First-principles data

As measured, Ba4Ru3O10 (Cmce) has an ordered moment of 1 μB (for Ru, roughly, the largest, on the Ru at the trimers' ends). At the r²SCAN+rVV10 level, Ba4Ru3O10 (space group Cmce) shows an average DOS within approximately ±0.4 eV of the Fermi level of 0.325 states/eV per atom, a spin polarization near the Fermi level of -54.35 % and a largest single-site spin moment (m_max) of 1.070 Bohr magnetons.